HfWMo₂N₄ in P3m1, trigonal, at 2.5 GPa by PBEsol → volume 10.2 Å³/atom
Lu₄PdGe₈ in Pmm2, orthorhombic, at 10 GPa by PBEsol → volume 17.4 Å³/atom
ScBiO₃ in R3c, rhombohedral by PBE → volume 14.1 Å³/atom [experimental value: ScBiO3 (C2): volume 13.73 Å³/atom (diffraction)]
SiGe₃ in P3m1, trigonal by PBE+D3(BJ) → volume 22.4 Å³/atom